First-principles data

SevenNet-l3i5 (machine-learned potential) run on SrPdBi2O6 [R3, no. 146] (remark: doubtful: the cell is unstable against strain in DFT) finished: bulk modulus = 100 GPa
GGA-PBEsol run on Be3Cd3Se2Te4 [P3m1, no. 156] finished: lowest optical phonon at the zone centre (negative if imaginary) = 15.82 cm⁻¹
GGA-PBEsol run on TiZn2Sb [I-4m2, no. 119] finished: resistivity at 300 K = 24.1 μΩ cm
WC run on ScGaAlN3 [Imm2, no. 44] finished: calculated band gap = 1.60 eV
r2SCAN+D3(BJ)-ATM run on ordered Zr0.75Hf0.25N [Pmm2, no. 25] finished: density of states within about 0.2 eV of the Fermi level = 0.257 states/eV per atom
HSE run on Ti2GaGe3 [Amm2] finished: shear modulus (Hill average) = 90.50 GPa, Young's modulus (Hill average) = 218.5 GPa, Poisson's ratio (Hill average) = 0.207, longitudinal speed of sound in a polycrystal = 6.026 km/s, transverse speed of sound in a polycrystal = 3.662 km/s, elastic Debye temperature = 480.9 K
rSCAN run on ScCuRhSi2 [I-4m2, no. 119] finished: calculated band gap = 0.00 eV
HSE run on Pt3Cu2 [R-3m], at 8 GPa (remark: doubtful: the average over energy may be far from the value at the Fermi level itself, and can even change the other way) finished: density of states within about 0.2 eV of the Fermi level = 0.467 states/eV per atom
PET-OMAD-S (machine-learned potential) run on hafnium germanate (HfGeO4) [Pmmm, no. 47] finished: shear modulus (Hill average) = 72.03 GPa, Young's modulus (Hill average) = 193.9 GPa, Poisson's ratio (Hill average) = 0.346, longitudinal speed of sound in a polycrystal = 6.223 km/s, transverse speed of sound in a polycrystal = 3.019 km/s, elastic Debye temperature = 453.7 K
GGA-PBEsol run on ordered Ba0.5Ca0.5Ge2Se5 [P1, no. 1] finished: volume = 26.7 Å³ per atom
mBJ run on wurtzite BeO [P63mc], +3.6% uniaxial strain along [1-100] finished: calculated band gap = 9.29 eV [measured: unstrained BeO (wurtzite, P63mc): band gap 10.6 eV]
HSE run on ordered CuBS1.5Se0.5 [C2, no. 5] finished: calculated band gap = 2.60 eV
MACE-MPA-0 (machine-learned potential) run on ordered In0.2Ga0.4Al0.4P0.6Sb0.4 [Cm, no. 8] finished: bulk modulus = 65 GPa
optB88-vdW run on Mg3Zn4O7 [R3m, no. 160], +3% biaxial strain in the (0001) plane, other dimensions held finished: calculated smallest direct gap = 1.287 eV
r2SCAN+D3(BJ) run on LuSc3C2F4 [Cm, no. 8] finished: energy of formation = -2.71 eV per atom
HSE run on Na2CaO2 [P-3m1] finished: calculated smallest direct gap = 4.314 eV
HSE12s run on Zr2CuSn [P4/mmm, no. 123] finished: lowest optical phonon at the zone centre (negative if imaginary) = 91.60 cm⁻¹
HLE17 run on AlB3P3As [Pm, no. 6] finished: calculated smallest direct gap = 1.565 eV
r2SCAN+D3(BJ) run on α-Bi2SeO5, +1.6% uniaxial strain along [001], other dimensions held (remark: without LO-TO splitting) finished: top optical phonon = 816 cm⁻¹
HSE run on TiFeNiSi2 [I-4m2, no. 119] finished: volume = 12.6 Å³ per atom
GGA-PBEsol run on Al6PAs2Sb3 [P3m1, no. 156], +1.5% biaxial strain in the (0001) plane finished: volume = 26.1 Å³ per atom
GFN1-xTB (tight binding) run on rhombohedral tungsten disulfide, +1% uniaxial strain along [11-20] (remark: doubtful: it relaxed to a cell whose proportions differ from the given one's by over 8%) finished: volume = 17.1 Å³ per atom [measured: unstrained WS2 (R3m): volume 17.74 Å³/atom (diffraction)]
HSE run on Ti2AlCu [P4/mmm, no. 123], on the lattice of Ti2AlAg finished: lowest optical phonon at the zone centre (negative if imaginary) = 147.0 cm⁻¹
GGA-PBEsol run on Zn2Sn2As3Sb [C2] finished: bulk modulus = 57 GPa